First-principles data

Q: What does DFT (PBEsol) give for B2NP (P3m1)?
A: The lattice constant a is 2.876 Å, the lattice constant c is 4.853 Å, the density is 3.181 g/cm³, the mean distance to the nearest neighbour is 1.689 Å, the shortest distance from B to its first shell of neighbours is 1.591 Å and the longest distance from B to its first shell of neighbours is 1.730 Å.

Experiment gives GaSb (cubic, F-43m) at ambient pressure a = 6.094 Å (298 K). Experiment gives GaSb (zincblende, F-43m) at ambient pressure a density of 5610 kg/m³ (298 K).
Q: What does DFT (PBEsol) give for zinc-blende gallium(III) antimonide (at 1 GPa)?
A: The lattice constant a is 6.071 Å, the density is 5.685 g/cm³, the mean distance to the nearest neighbour is 2.629 Å, the shortest distance from Sb to its first shell of neighbours is 2.629 Å, the longest distance from Sb to its first shell of neighbours is 2.629 Å and the change in volume is -1.831 %.

Experimentally, unstrained Na2Se (CaF2 type, Fm-3m) has a density of 2.58 g/cm³. Experimentally, unstrained Na2Se (antifluorite (C1), Fm-3m) has a = 6.8 Å.
Q: What does DFT (PBEsol) give for antifluorite disodium selenide ((111) biaxial strain, ε = -0.5%)?
A: The lattice constant a is 6.756 Å, the density is 2.691 g/cm³, the mean distance to the nearest neighbour is 2.922 Å, the shortest distance from Na to its first shell of neighbours is 2.922 Å, the longest distance from Na to its first shell of neighbours is 2.936 Å and the strain normal to the (111) plane is 0.338 %.

In experiments on unstrained TiO2 (anatase, I41/amd), a = 3.8, c = 9.5 Å and the density is 3.89 g/cm³.
Task: estimate the DFT (PBEsol) result for anatase TiO2 (I41/amd) (+4.5% biaxial strain in the (110) plane).
Answer: lattice constant a 3.770 Å, lattice constant c 9.994 Å, density 3.751 g/cm³, mean distance to the nearest neighbour 1.945 Å, shortest distance from O to its first shell of neighbours 1.945 Å and longest distance from O to its first shell of neighbours 2.020 Å

In experiments on SrSe (Fm-3m) at ambient pressure, the density is 4.54 g/cm³. In experiments on SrSe (rock salt, Fm-3m) at ambient pressure, a = 6.246 Å.
Task: estimate the DFT (PBEsol) result for rock-salt strontium monoselenide (at 2 GPa).
Answer: lattice constant a 6.107 Å, density 4.858 g/cm³, mean distance to the nearest neighbour 3.054 Å, shortest distance from Se to its first shell of neighbours 3.054 Å, longest distance from Se to its first shell of neighbours 3.054 Å and change in volume -3.966 %

Experiment gives HfSiS (P4/nmm) a = 3.52, c = 8 Å (tetragonal PbFCl type).
Task: estimate the DFT (PBEsol) result for HfSiS (P4/nmm, No. 129).
Answer: lattice constant a 3.501 Å, lattice constant c 7.910 Å, density 8.175 g/cm³, mean distance to the nearest neighbour 2.574 Å and mean distance from Si to its 8 nearest neighbours 2.620 Å

In the lab, AlAs (zincblende, F-43m) at ambient pressure shows a = 5.661 Å (298 K) and a density of 3.7 g/cm³ (298 K).
Task: estimate the DFT (PBEsol) result for zinc-blende AlAs (F-43m) (at 1 GPa).
Answer: lattice constant a 5.656 Å, density 3.741 g/cm³, mean distance to the nearest neighbour 2.449 Å, shortest distance from As to its first shell of neighbours 2.449 Å, longest distance from As to its first shell of neighbours 2.449 Å and change in volume -1.332 %

Measurements on unstrained La2O2Se (P-3m1) find a = 4.07, c = 7.124 Å (diffraction).
Q: What does DFT (PBEsol) give for La2O2Se (lanthanum oxyselenide) (P-3m1, No. 164) (+2.25% axial strain in the [0001] direction)?
A: The lattice constant a is 4.020 Å, the lattice constant c is 7.253 Å, the density is 6.359 g/cm³, the mean distance to the nearest neighbour is 2.551 Å, the shortest distance from O to its first shell of neighbours is 2.408 Å and the longest distance from O to its first shell of neighbours is 2.427 Å.

Experimentally, TlBiS2 (R-3m) has a = 4.104, c = 21.93 Å (X-ray diffraction).
Task: estimate the DFT (PBEsol) result for TlBiS2 (R-3m).
Answer: lattice constant a 4.085 Å, lattice constant c 21.71 Å, density 7.583 g/cm³, mean distance to the nearest neighbour 2.904 Å, shortest distance from Bi to its first shell of neighbours 2.830 Å and longest distance from Bi to its first shell of neighbours 2.830 Å

As measured, YS (Fm-3m) has a = 5.466 Å (NaCl type) and a density of 4.95 g/cm³ (cubic, theoretical density).
Q: What does DFT (PBEsol) give for rock-salt yttrium monosulphide?
A: The lattice constant a is 5.460 Å, the density is 4.936 g/cm³, the mean distance to the nearest neighbour is 2.730 Å, the shortest distance from S to its first shell of neighbours is 2.730 Å and the longest distance from S to its first shell of neighbours is 2.730 Å.

As measured, NbH2 (Fm-3m) has a = 4.53 Å (300 K, experimental value quoted in a review table).
Q: What does DFT (PBEsol) give for fluorite-type niobium dihydride (Fm-3m, No. 225)?
A: The lattice constant a is 4.515 Å, the density is 6.852 g/cm³ and the mean distance to the nearest neighbour is 1.955 Å.

Experimentally, Ga (Cmce) has a = 4.523, b = 7.661, c = 4.524 Å (diffraction, on the paper's own axes). Experimentally, Ga (alpha (A11), Cmce) at ambient pressure has a density of 5.91 g/cm³.
Task: estimate the DFT (PBEsol) result for Ga (elemental gallium) (Cmce, No. 64) (at 10 GPa).
Answer: lattice constant a 4.266 Å, lattice constant c 4.315 Å, density 6.861 g/cm³, mean distance to the nearest neighbour 2.382 Å, shortest distance from Ga to its first shell of neighbours 2.382 Å and longest distance from Ga to its first shell of neighbours 2.647 Å

When Zr3Au (Pm-3n) is measured, a = 5.482 Å (A15).
Q: What does DFT (PBEsol) give for A15 Zr3Au?
A: The lattice constant a is 5.448 Å, the density is 9.668 g/cm³ and the mean distance to the nearest neighbour is 2.804 Å.

In experiments on BN (c-BN, F-43m) at ambient pressure, a = 3.616 Å (298 K, X-ray structural analysis). In experiments on BN (cubic (c-BN), F-43m) at ambient pressure, the density is 3.49 g/cm³.
Q: What does DFT (PBEsol) give for cubic boron nitride (at 12 GPa)?
A: The lattice constant a is 3.572 Å, the density is 3.616 g/cm³, the mean distance to the nearest neighbour is 1.547 Å, the shortest distance from B to its first shell of neighbours is 1.547 Å, the longest distance from B to its first shell of neighbours is 1.547 Å and the change in volume is -2.909 %.

Experimentally, unstrained BaCu2S2 (I4/mmm) has a = 3.91 Å.
Q: What does DFT (PBEsol) give for BaCu2S2 (I4/mmm) (-1.5% biaxial strain in the (001) plane)?
A: The lattice constant a is 3.782 Å, the lattice constant c is 12.56 Å, the density is 6.076 g/cm³, the mean distance to the nearest neighbour is 2.522 Å, the shortest distance from Ba to its first shell of neighbours is 3.187 Å and the longest distance from Ba to its first shell of neighbours is 3.187 Å.

Experiment gives InPS4 (I-4) a = 5.6, c = 9.02 Å (structure determination) and a density of 3.16 g/cm³ (tetragonal).
Q: What does DFT (PBEsol) give for InPS4 (I-4, No. 82)?
A: The lattice constant a is 5.649 Å, the lattice constant c is 8.962 Å, the density is 3.182 g/cm³ and the mean distance to the nearest neighbour is 2.124 Å.

Experiment gives InGaO3 (P63/mmc) at ambient pressure a = 3.31, c = 12.039 Å (database record of J. Inorg. Nucl. Chem. 30).
Q: What does DFT (PBEsol) give for hexagonal InGaO3 (at 3 GPa)?
A: The lattice constant a is 3.312 Å, the lattice constant c is 12.00 Å, the density is 6.775 g/cm³, the mean distance to the nearest neighbour is 1.981 Å, the shortest distance from O to its first shell of neighbours is 1.912 Å and the longest distance from O to its first shell of neighbours is 2.181 Å.

When LiNbO2 (P63/mmc) at ambient pressure is measured, a = 2.921, c = 10.459 Å (diffraction).
Task: estimate the DFT (PBEsol) result for LiNbO2 (P63/mmc) (at 8 GPa).
Answer: lattice constant a 2.860 Å, lattice constant c 10.14 Å, density 6.093 g/cm³, mean distance to the nearest neighbour 2.068 Å, shortest distance from O to its first shell of neighbours 2.054 Å and longest distance from O to its first shell of neighbours 2.110 Å

When unstrained GeTe (R3m) is measured, the density is 6.19 g/cm³ (298 K). When unstrained GeTe (rhombohedral, R3m) is measured, a = 4.17, c = 10.71 Å.
Task: estimate the DFT (PBEsol) result for rhombohedral germanium(II) telluride ((11-20) biaxial strain, ε = +3%).
Answer: lattice constant a 4.241 Å, lattice constant c 10.79 Å, density 6.069 g/cm³, mean distance to the nearest neighbour 2.827 Å, shortest distance from Ge to its first shell of neighbours 2.827 Å and longest distance from Ge to its first shell of neighbours 3.277 Å

Q: What does r2SCAN meta-GGA give for TiNbSiGe (Cmm2)?
A: The lattice constant a is 3.608 Å, the lattice constant b is 4.640 Å, the lattice constant c is 7.549 Å, the density is 6.345 g/cm³ and the mean distance to the nearest neighbour is 2.571 Å.

Q: What does r2SCAN meta-GGA give for TiSiC2 (P3m1, No. 156) (+1.5% axial strain in the [11-20] direction)?
A: The lattice constant a is 3.243 Å, the lattice constant c is 5.108 Å, the density is 3.538 g/cm³, the mean distance to the nearest neighbour is 1.915 Å, the shortest distance from Ti to its first shell of neighbours is 1.973 Å and the longest distance from Ti to its first shell of neighbours is 2.116 Å.

In experiments on PtCu (L1_1 (rhombohedral, ordered), R-3m) at ambient pressure, a = 2.7, c = 12.9 Å. In experiments on PtCu (rhombohedral mineral, R-3m) at ambient pressure, the density is 15.63 g/cm³ (calculated from X-ray cell).
Task: estimate the r2SCAN meta-GGA result for L11 PtCu (R-3m, No. 166) (at 3 GPa).
Answer: lattice constant a 2.704 Å, lattice constant c 12.76 Å, density 15.95 g/cm³, mean distance to the nearest neighbour 2.638 Å, shortest distance from Cu to its first shell of neighbours 2.638 Å and longest distance from Cu to its first shell of neighbours 2.704 Å

Q: What does DFT (PBEsol) give for Ga2PAs (P3m1, No. 156)?
A: The lattice constant a is 3.910 Å, the lattice constant c is 6.450 Å, the density is 4.771 g/cm³ and the mean distance to the nearest neighbour is 2.383 Å.

Experimentally, unstrained Li2CaGeO4 (I-42m) has a = 5.141, c = 6.595 Å (diffraction).
Task: estimate the DFT (PBEsol) result for Li2CaGeO4 (lithium calcium germanate) (I-42m, No. 121) ((001) biaxial strain, ε = +3%).
Answer: lattice constant a 5.273 Å, lattice constant c 6.328 Å, density 3.597 g/cm³, mean distance to the nearest neighbour 1.918 Å, shortest distance from O to its first shell of neighbours 1.779 Å and longest distance from O to its first shell of neighbours 1.994 Å